| compound | symmetry | system | functional | remark | volume [Å³ per atom] | measured |
|---|---|---|---|---|---|---|
| rhombohedral InGaSe3 | R3m | - | BEEF-vdW | - | 26.0 | - |
| C15 NbCo2 | - | +3% axial strain in the [001] direction | TM | - | 12.5 | unstrained NbCo2 (Fd-3m): volume 12.95 Å³/atom (diffraction) |
| monoclinic Cd4Mn6TeS3Se6 | Pm | magnetic ordering: ferromagnetic | r2SCAN | - | 26.5 | - |
| hexagonal CaNiSi2 | P6_3/mmc | - | r2SCAN | - | 17.2 | - |
| 3R-molybdenum(IV) selenide | - | +1% axial strain in the [0001] direction | GFN1-xTB (tight binding) | doubtful: it relaxed to a cell whose proportions differ from the given one's by over 8% | 20.3 | - |
| orthorhombic Ta4TiAl3 | Fmmm | - | SevenNet-l3i5 (machine-learned potential) | - | 17.1 | - |
| monoclinic RhMnSe4 | C2/m | - | rev-vdW-DF2 | - | 19.6 | - |
| rhombohedral Zn8SeTe7 | R3m | - | PBEsol | - | 27.2 | - |
| tetragonal AlB4N5 | I-4 | - | HSE06 | - | 6.6 | - |
| orthorhombic IrGe | Pnma | - | PBEsol | - | 15.4 | volume 15.37 Å³/atom (diffraction) |
| monoclinic Co2NiCu | P2_1/m | +1.5% axial strain in the [100] direction | r2SCAN | - | 11.0 | - |
| monoclinic SnTeS4 | P2/m | - | PET-OMAD-S+D3(BJ) (machine-learned potential) | - | 21.6 | - |
| orthorhombic BaIr2Tl5 | Immm | - | r2SCAN | - | 26.2 | - |
| orthorhombic Ca2LaPt2PdGa3 | Amm2 | at p = 9 GPa | PBEsol | - | 18.3 | - |
| Ba2IrO4 | I4/mmm | +2% biaxial strain in the (001) plane | HSE06 | - | 15.6 | - |
| La | Im-3m | - | PET-OMat-S (machine-learned potential) | - | 38.5 | La (Fm-3m): volume 37.03 Å³/atom (diffraction) |